Computed values

When boron monosulfide [R3m] is calculated with LDA, the calculated min. direct gap is 3.037 eV.

When Cd₄Zn₂Se₅Te [P3m1] (at 0.5 GPa) is calculated with evGW0@r2SCAN, the calculated min. direct gap is 0.982 eV.

We ran HSE06 on ScAl2N3 [Imm2] and found that its calculated min. direct gap is 3.770 eV.

We ran TPSSh on BeZn₃Se₂STe [Cm] and found that its calculated min. direct gap is 2.188 eV.

We ran BEEF-vdW on YAlO3 [Pnma] and found that its calculated min. direct gap is 5.724 eV.

We ran r2SCAN on Ca2LaNbO6 [C2/m] and found that its calculated min. direct gap is 3.694 eV.

When CsLuSSe [R3m] is calculated with HSE06, the calculated min. direct gap is 3.342 eV.

When zinc sulphide [P3m1] (under biaxial strain of +1.6% in the (0001) plane) is calculated with HSE06, the calculated min. direct gap is 3.260 eV. In experiments on unstrained ZnS (F-43m), the band gap is 3.7 eV (295 K, optical transmission).

When CaTe [P63/mmc] (at 1.5 GPa, started as NiAs type) is calculated with HISS, the calculated min. direct gap is 3.221 eV.

When CsKCd₂SPo₂ [Cm] (under biaxial strain of +3.6% in the (001) plane) is calculated with HSE06, the calculated min. direct gap is 1.574 eV, the ΔE vs. the undeformed cell is 8.563 meV per atom and the average of the two in-plane principal stresses (tension taken as positive) is 0.965 GPa.

When cadmium zirconate [Pnma] (fixed CaZrO₃ cell) is calculated with evGW@r2SCAN, the calculated min. direct gap is 4.016 eV.

We ran HSE06 on IrPS [P2₁3] and found that its calculated min. direct gap is 3.237 eV.

When Ge2S3 [R-3] (+1% uniaxial strain along [0001]) is calculated with LDA, the calculated min. direct gap is 0.438 eV.

When HfSn₂SiO₈ [I-4m2] is calculated with PBEsol, the calculated min. direct gap is 2.421 eV.

When KLi₂BN₂ [I4/mmm] is calculated with PBEsol, the calculated min. direct gap is 3.773 eV.

When AgNCO [Cmcm] (+1.6% biaxial strain in the (010) plane) is calculated with RS-DDH, the calculated min. direct gap is 4.270 eV.

When cadmium silicon phosphide [Pna2₁] is calculated with HSE06, the calculated min. direct gap is 2.443 eV. When CdSiP2 (chalcopyrite, I-42d) is measured, the smallest direct gap is 2.75 eV (300 K, A, B, C transitions unresolved, electroreflectance).

We ran LDA on LiNbIrIn [F-43m] and found that its calculated min. direct gap is 1.096 eV.

When Ti2PtS2Se4 [P3m1] (on the lattice of Sn2PtS2Se4) is calculated with HSE06 (remark: doubtful), the calculated min. direct gap is 0.266 eV.

When cesium magnesium trichloride [Pm-3m] (fixed CsCdCl₃ cell) is calculated with MS-PBEl, the calculated min. direct gap is 4.404 eV. Experiment gives unstrained CsMgCl3 (P63/mmc) a band gap of 8.5 eV.

We ran HISS on W₂TiMoTe₈ [P-6m2] (uniaxial strain ε = -1.5% along [11-20]) (remark: doubtful) and found that its calculated min. direct gap is 0.660 eV.

When copper(I) tetrachloroaluminate [I-4] is calculated with SOGGA, the calculated min. direct gap is 2.866 eV. In the lab, CuAlCl4 (P-42c) shows an optical gap of 4.3 eV (powder, diffuse reflectance edge).

When AgCNS [R3m] (+0.5% uniaxial strain along [1-100]) is calculated with HSE06, the calculated min. direct gap is 3.794 eV.

When Ga₂Al₄P₃N₃ [P3m1] is calculated with HSE06, the calculated min. direct gap is 0.315 eV.